Calculated properties

With PET-OMAD-S (machine-learned potential), we obtain for tetragonal AgLaF₄ in P4/mmm an elastic constant C44 of 88.12 GPa, a Poisson's ratio (Voigt–Reuss–Hill average) of 0.247, a longitudinal sound velocity v_l (polycrystalline) of 7.263 km s⁻¹, a polycrystalline transverse sound velocity of 4.209 km s⁻¹ and a Debye temperature from elastic constants of 555.5 K.
With DD-RSH-CAM, we obtain for cubic LiZrPdIn in F-43m a computed band gap E_g of 0.6 eV.
Calculations on Li4CaP2 in R-3m with PET-OMat-S+D3(BJ) (machine-learned potential) yield a bulk elastic modulus of 50 GPa.
Calculations on orthorhombic Al₂HfO₅ in Cmcm with r²SCAN yield a ΔH_f of -3.4 eV atom⁻¹.
Calculations on trigonal HfZr₄S₃Se₇ in P3m1 (+2% uniaxial strain along [11-20]) with r²SCAN+D3(BJ) yield an E(ε) − E(0) of 3.551 meV per atom and a longitudinal stress in uniaxial tension (+) or compression (−) of 2.275 GPa.
With LDA, we obtain for cubic Na₃TeF in Pm-3m (-2.4% biaxial strain in the (001) plane) a lowest optical phonon frequency at Γ (imaginary shown as negative) of 119.8 cm^-1.
Calculations on tetragonal Ti₆Zn₂AlIn₃ in I4mm with r²SCAN yield a density of states N(E) averaged over approximately E_F ± 0.4 eV of 0.833 states/eV per atom, a maximum phonon frequency at Γ (simulation cell) of 292.3 cm^-1 and a mixing enthalpy with respect to P4/mmm Ti₃ZnAl₂ and P4/mmm Ti₃ZnIn₂ of 6.522 meV per atom.
Calculations on cubic Au₇Ga in Fm-3m with HSEsol yield a computed band gap E_g of 0.0 eV.
Calculations on orthorhombic LaMoN₃ in Cmcm with SevenNet-l3i5 (machine-learned potential) yield a volume per atom of 16 Å³/atom.
Calculations on rhombohedral perovskite PrNiO₃ with HSE12s (remark: doubtful: the run may have ended in a false, metastable or unconverged electronic or spin state) yield a computed band gap E_g of 0.0 eV.
With HISS, we obtain for orthorhombic Ni₃Ag in Pmm2 (remark: doubtful: the cell isn't fully relaxed) a total magnetic moment per atom of 0.8 μB per atom.
Calculations on Si2GeS6 in Fdd2 with LDA yield a CBM effective mass of 0.85 m0.
Calculations on RbKBr2F2 in Cmcm with AM05 yield a volume per atom of 26 Å³/atom.
Calculations on orthorhombic AuGaSTe in I2₁2₁2₁ with r²SCAN+D3(BJ)-ATM (remark: doubtful: so small a gap may close between the k-points) yield a computed band gap E_g of 0.0 eV.
With HSE06, we obtain for KFeO6Cl in P312 a ρ of 3.301 g/cc, an average nearest-neighbor distance of 1.791 Å, a unit-cell edge length a of 4.676 Å, a lattice parameter c of 6.015 Å and a mean distance between the potassium site and the 6 closest atoms of 2.718 Å.
Calculations on hexagonal Sc₃ZnAl₃Ge₂ in P-62m with GGA-PBEsol yield an elastic constant C33 of 163.5 GPa, an elastic constant C44 of 70.96 GPa, a Poisson's ratio (Voigt–Reuss–Hill average) of 0.241, a longitudinal sound velocity v_l (polycrystalline) of 6.194 km s⁻¹, a polycrystalline transverse sound velocity of 3.620 km s⁻¹ and a Debye temperature from elastic constants of 462.5 K.
With GGA-PBEsol, we obtain for Sr2PtZn in P4/mmm a room-temperature resistivity of 21 μΩ·cm.
Calculations on tetragonal GaAl₂As₃ in I-4m2 (-2.4% biaxial strain in the (110) plane) with GGA-PBEsol yield an E(ε) − E(0) of 9.650 meV per atom and an average in-plane stress (tensile positive) of -2.855 GPa.
Calculations on Sr2Mn2OSe2F2 in I4/mmm (at 12 GPa) with PBEsol+DMFT yield a largest long-lived d-shell local moment in the paramagnetic state of 4.756 μ_B and a largest instantaneous d-shell magnetic moment of 4.780 μ_B.
Calculations on tetragonal BaMg₂Cu₂ in I4/mmm with MACE-MPA-0 (machine-learned potential) (remark: without LO-TO splitting) yield a maximum zone-center phonon frequency (no LO-TO splitting) of 221 cm^-1.
Calculations on orthorhombic In₂Al₂N₃As in Cmm2 (at 1.5 GPa) with r²SCAN yield a d_max from N to its first coordination shell of 2.207 Å and a volumetric strain of -1.131 %.
Calculations on TiMnRhSi in F-43m with HISS yield a bulk elastic modulus of 250 GPa.
Calculations on tetragonal Ag₂GaAlO₄ in I-4 with PET-OMat-S+D3(BJ) (machine-learned potential) yield a volume per atom of 13 Å³/atom.
With r²SCAN+D3(BJ), we obtain for rhombohedral HgZn₃Se₂Te₂ in R3m a volume per atom of 27 Å³/atom.
With GGA-PBEsol, we obtain for tetragonal ZrTiAs in I4/mmm (at 15 GPa) a volume per atom of 16 Å³/atom.
With GGA-PBEsol, we obtain for tetragonal Ni₂ScGe₂ in I4/mmm a computed band gap E_g of 0.0 eV.
With GGA-PBEsol, we obtain for tetragonal Ti₂TaNbGe₄As₄ in I4mm a ΔH_f of -0.6 eV atom⁻¹.
Calculations on triclinic MoN₂F₄ in P-1 with HISS yield a computed band gap E_g of 3.4 eV.
With TASK, we obtain for monoclinic NaSbO₂ (sodium metaantimonite) in C2/c a CBM effective mass of 0.42 m0.
With vdW-DF3-opt2, we obtain for cubic TiNbVW in F-43m (+1.5% biaxial strain in the (001) plane) a lowest optical phonon frequency at Γ (imaginary shown as negative) of 156.1 cm^-1.
With SCAN, we obtain for KSbS2 in P-3m1 a computed direct gap E_g,dir of 1.472 eV. Experiment gives KSbS2 (C2/c) a band gap of 1.67 eV (polycrystal, 300 K, database entry flagged as not calculated).
Calculations on PdCoIn2 in Fm-3m with r²SCAN yield a density of states N(E) averaged over approximately E_F ± 0.2 eV of 0.261 states/eV per atom, a Fermi-surface average of v_F of 9.128 10⁵ m/s, a spin polarization around the Fermi energy of -4.47 % and a largest atomic spin magnetic moment of 1.649 μ_B.